formula & symmetry & system & theory & remark & ionization potential (IP) [eV] & measured \\
\hline
1T-SnSe2 & - & two-dimensional structure, 1 ML & HSE06@PBE & - & 6.40 & - \\
SnSi3CGe3 & Cm & (010) surface, 3.8 Å film & rev-vdW-DF2 & - & 4.76 & - \\
HfTiSe4 & Pc & (010) surface, 6.5 Å film & PBEsol & - & 6.04 & - \\
(100) orthorhombic ordered InP0.8As0.2 surface & No. 44 & 6.4-Å-thick slab & PBE & - & 5.15 & - \\
(110) zinc-blende GaAs surface & - & 16.3-Å-thick slab & PBE+D3(BJ) & - & 4.75 & ionisation energy = 5.48 eV (single crystal, (110) face, 1x1 surface) \\
(110) tetragonal ordered RbBr0.5I0.5 surface & No. 123 & 7.1-Å-thick slab & PBE+D4 & - & 5.73 & - \\
(100) tetragonal Al2GaAs3 surface & No. 119 & 10.0-Å-thick slab & PBEsol & - & 5.22 & - \\
Sb2STe2 & - & two-dimensional structure & HSE06 & doubtful & 5.92 & - \\
wurtzite CdSe & P63mc & (10-10) surface, 14.9 Å film & HSE06@PBE & - & 6.21 & CdSe (P63mc): ionisation energy = 6.62 eV (photoemission) \\
(11-20) trigonal ordered Mg0.5Cd0.5Te surface & No. 156 & 6.9-Å-thick slab & LDA & - & 5.83 & - \\
zinc-blende GaSb & F-43m & (110) surface, 11.0 Å film & PBE & - & 4.52 & ionisation energy = 4.76 eV (single crystal, (110) face, photoelectric threshold) \\
tolbachite (CuCl2) & - & two-dimensional structure, 2-layer stack & r2SCAN+D3(BJ) & - & 7.13 & - \\
Li9Bi2Sb & Immm & (001) surface, 21.0 Å film & HSE06@PBE & - & 4.20 & - \\
beta-InSe & - & two-dimensional structure, 2-layer stack & r2SCAN+D3(BJ) & - & 5.92 & - \\
(11-20) trigonal Sn3CGe2 surface & No. 156 & 4.1-Å-thick slab & PBE & - & 4.49 & - \\
(11-20) R8 Si surface & - & H-capped slab of thickness 16.4 Å & r2SCAN & - & 4.48 & - \\
(11-20) rhombohedral Al4C3 surface & No. 166 & 6.7-Å-thick slab & rev-vdW-DF2 & - & 4.96 & - \\
α-CsHF2 & I4/mcm & (100) surface, 9.2 Å film & r2SCAN & - & 7.87 & - \\
(11-20) trigonal Mg2ZnS3 surface & No. 164 & 7.3-Å-thick slab & HSE06@PBE & - & 6.00 & - \\
Ga2AlNP2 & P3m1 & (11-20) surface, 5.5 Å film & PBE+D3(BJ) & - & 5.28 & - \\
InP & - & (110)-cut slab, about 8 Å thick, with antimony in place of the outermost phosphorus & r2SCAN & - & 4.50 & - \\
BiSb3Te4Se2 & - & two-dimensional structure & PBEsol & doubtful & 5.17 & - \\
(11-20) rhombohedral ordered Cd0.5Zn0.5S surface & No. 160 & 6.0-Å-thick slab & PBE+D3(BJ) & - & 5.94 & - \\
(0001) alpha-Rh2O3 surface & - & 6.9-Å-thick slab & PBEsol & - & 4.88 & - \\